Calculations on AuSnBi (space group P3m1) with PBEsol yield a ΔHf of -0.08 eV per atom.
Calculations on Cd3Zn2STe4 (space group Cm) (biaxially strained by -3.6% in the (010) plane) with HSE06 yield a computed minimum direct band gap of 1.674 eV, a strain energy Es of 20.46 meV/atom and a mean in-plane normal stress in the tension-positive convention of -2.990 GPa.
With B3LYP, we obtain for CaMnS2O8 (space group C2/m) (lattice parameters set to CaCoS2O8 values) a frequency of the lowest Γ-point optical mode (negative values denote imaginary frequencies) of 13.55 cm⁻¹.
With LAK, we obtain for Zr2SSeTe2 (space group P3m1) (uniaxial [11-20] strain of -0.8%) a mean density of states in a window of roughly ±0.2 eV centred on EF of 0.453 states/eV per atom.
Calculations on hexagonal Fe3Sn (+5.4% shear deformation between [11-20] and [0001]) with PBEsol yield a net spin moment of 1.64 Bohr magnetons per atom. As measured, Fe3Sn (P63/mmc) has a net moment of 1.7 μB/atom (at 2 K, by SQUID magnetometry, on a single crystal).
With LDA, we obtain for MnIr (space group Pmma) (remark: not the ground state; doubtful) a mean density of states in a window of roughly ±0.2 eV centred on EF of 0.857 states/eV per atom and an average electron speed at the Fermi level of 3.874 10⁵ m/s.
With HSE06, we obtain for Cu2MnGeS2Te2 (space group Fmm2) a volume of 23.5 Å³ per atom.
With PET-OMat-S (machine-learned potential), we obtain for Cu3Zn2Al (space group Cmmm) (remark: without LO-TO splitting) a highest Γ-point phonon frequency of 288 cm⁻¹.